Crystal & Symmetry & Case & experiment & Functional & Remark & Result \\
\hline
BN & F-43m & (110) surface, 9.0 Å film & - & LDA & doubtful: it includes the strain energy of another functional's geometry & surface energy γ 3.44 J m-2 \\
SbScSe2Te & No. 160 & freestanding sheet, 1-layer-thick film & - & SCAN & doubtful: it includes the strain energy of another functional's geometry & ΔHf -0.84 eV per atom \\
gallium(II) telluride (GaTe) & - & freestanding sheet & - & PBEsol & - & CBM depth below vacuum 3.81 eV \\
Bi2GeTe4 & No. 160 & - & Bi2GeTe4 (R-3m): formation enthalpy = -149.8 kJ/mol, or -0.2218 eV/atom (powder, 298 K, EMF of concentration cells) & LDA & - & ΔHf -0.15 eV per atom \\
cristobalite silicon dioxide & No. 92 & Sb at the Si position (Sb_Si), 12.5% Sb substitution & - & MS2 & - & total spin magnetic moment of the cell 1 μ_B; maximum atom-resolved spin moment 0.224 μ_B \\
MoNi & - & (001)-cut slab, thickness ≈ 11 Å, indexed as {001} in the underlying tetragonal cell, Nb substituted for the outermost Mo & - & PBE & - & electron work function 4.17 eV \\
In2Ga3As5 & C2 & (100) surface, 18.5 Å film & Ga0.6In0.4As (alloy, F-43m): band gap = 0.9 eV (polycrystal, direct, n-type, extrapolated to 0 K, optical absorption) & HSE06@PBE & - & calculated min. direct gap 1.399 eV \\
K2ReI6 & Fm-3m & - & K2ReI6 (Pc): volume = 38.75 Å³/atom (295 K, diffraction) & SevenNet-0 (machine-learned potential) & - & mean atomic volume 41.4 Å³ per atom \\